Calculations on Ni3CoSi2 (No. 11) (+3.6% biaxial strain parallel to (001), zero out-of-plane strain) with PET-OMat-S (machine-learned potential) yield a strain-induced change in total energy of 35.47 meV atom⁻¹ and an average of the two in-plane principal stresses (tension taken as positive) of 13.19 GPa. Calculations on a sheet of WTe2 (+1.6% uniaxial strain in its plane, at right angles to a shortest lattice vector) with RPBE yield a calculated Eg^dir of 1.151 eV. Calculations on MoReSn2Se8 (P3m1) with PBE yield a D(E) averaged from about 0.4 eV below to about 0.4 eV above EF of 0.408 states/eV per atom. Calculations on MgKHBr2 (No. 47) (cell parameters taken from RbMgHBr2) with HSE06@PBE yield a calculated Eg^dir of 5.409 eV. Calculations on ScI3O9 (P63) with PBEsol yield a mass density of 4.760 g cm⁻³, an average nearest-neighbour interatomic distance of 1.848 Å, a length of lattice vector a of 9.486 Å and a mean distance between the scandium site and the 6 closest atoms of 2.092 Å. Calculations on TiZrMgBaO6 (No. 216) with PBEsol+U yield a volume per atom of 13.1 Å³/atom. Calculations on AlFe2Mo (No. 225) (cell parameters taken from CrFe2Al) with PBEsol yield an average nearest-neighbour interatomic distance of 2.423 Å and a mean distance between the molybdenum site and the 8 closest atoms of 2.423 Å. With SevenNet-l3i5+D3(BJ) (machine-learned potential), we obtain for Cs2O (No. 58) (remark: doubtful: it relaxed to a cell whose proportions differ from the given one's by over 8%) a volume per atom of 32.9 Å³/atom. When Cs2O (R-3m) is measured, the volume is 33.10 Å³/atom (diffraction). With LDA, we obtain for K2ClI (No. 38) a calculated Eg^dir of 4.064 eV. With PBE, we obtain for NbCa3CAs2 (No. 187) a D(E) averaged from about 0.2 eV below to about 0.2 eV above EF of 0.601 states/eV per atom. Calculations on SiC (No. 156) with rev-vdW-DF2 yield a length of lattice vector a of 2.743 Å, a lattice parameter c of 10.14 Å, a mass density of 3.022 g cm⁻³, an average nearest-neighbour interatomic distance of 1.809 Å and a shortest Si–X distance (X any atom) of 1.805 Å. As measured, SiC (α (hexagonal), P63mc) has a density of 3.21 g/cm³. With HSE06@PBE, we obtain for CdSnGe2N4 (No. 8) a calculated Eg^dir of 1.675 eV. Calculations on Al2PAs (No. 160) (under biaxial strain of -0.5% in the (0001) plane) with PBEsol yield a strain-induced change in total energy of 0.618 meV atom⁻¹ and an average of the two in-plane principal stresses (tension taken as positive) of -0.874 GPa. Calculations on AlIn6PAs6 (No. 8) (under biaxial strain of +1% in the (010) plane) with SevenNet-0+D3(BJ) (machine-learned potential) yield a strain-induced change in total energy of 1.436 meV atom⁻¹ and an average of the two in-plane principal stresses (tension taken as positive) of 0.847 GPa. With GW (G0W0 from PBE), we obtain for Y2Se2Te (I-4m2) a calculated VBM–CBM gap of 1.39 eV. Calculations on TiSiO4 (F-43m) (-0.75% biaxial strain in the (001) plane) with PBE yield a mass density of 1.857 g cm⁻³, an average nearest-neighbour interatomic distance of 1.660 Å, a minimum distance from Ti to its nearest neighbors of 1.808 Å, a maximum first-shell bond length around titanium of 1.808 Å and an εzz (z normal to the (001) plane) of 1.114 %. Calculations on rock-salt NbC (No. 225) with MEAM (force field) yield a volume per atom of 11.9 Å³/atom. In the lab, NbC (Fm-3m) shows a volume of 11.16 Å³/atom (diffraction). With PBE+U, we obtain for CdPdEu (No. 62) a length of lattice vector a of 7.647 Å, a b of 4.414 Å and a lattice parameter c of 8.813 Å. Measurements on it find a = 7.459, b = 4.398, c = 8.637 Å (diffraction, on the paper's own axes). Calculations on HgCaGeSe3 (No. 174) with LDA yield a me* of 1.49 mₑ. With WC, we obtain for Ni9PtMn2 (No. 123) a net magnetization of 0.93 Bohr magnetons per atom. With PBE+D3(BJ), we obtain for In2PAs (P3m1) a volume per atom of 26.9 Å³/atom. With SCAN, we obtain for P2Te (No. 129) a D(E) averaged from about 0.2 eV below to about 0.2 eV above EF of 0.341 states/eV per atom. Calculations on Al3NP2 (No. 156) with PET-MAD-S 1.6 (machine-learned potential) yield a B0 of 97 GPa. Calculations on AlGaN2 (No. 156) (under biaxial strain of +0.5% in the (0001) plane) with PET-OMat-S (machine-learned potential) yield a strain-induced change in total energy of 0.730 meV atom⁻¹ and an average of the two in-plane principal stresses (tension taken as positive) of 2.074 GPa.